Computed values

When PtSe2 (P-3m1) is measured, the volume is 20.18 Å³/atom (diffraction). When CdI2-type PtSe₂ is calculated with PBE+D3(BJ), the volume is 19.8 Å³ per atom.
When In2GaAlP4 (space group Cm) is calculated with CHGNet 0.3.0 (machine-learned potential), the volume is 23.1 Å³ per atom.